formula, symmetry, case, method, remark, conduction band minimum below the vacuum level [eV], lab value
BaITe(010), Immm, 6.5 Å film, r2SCAN, -, 3.02, -
strontium telluride(10-10), P63/mmc, 15.9 Å film, HISS+SOC, -, 3.03, SrTe (Fm-3m): electron affinity = 2.4 eV (temperature dependence of conductivity and thermionic emission)
SeTe3W2, P2/m, "two-dimensional (2D) nanosheet, 4 layers", HSE06, -, 3.49, -
KO4Rb2Tc(100), I-4, 12.7 Å film, PBEsol, -, 2.43, -
CdCl2SSn, Cmcm, "two-dimensional (2D) nanosheet, 2 layers", HSE06, -, 2.81, -
Mg2Al2S2Se3, -, "neutral Se vacancy (6-fold site) in a sheet, 36-atom cell", HISS, -, 2.79, -
CN2Nd2O2(10-11), P-3m1, 6.2 Å film, PBEsol, -, 2.38, -
I2SSb2Se, Pm, "two-dimensional (2D) nanosheet, 3 layers", rVV10, doubtful, 4.65, -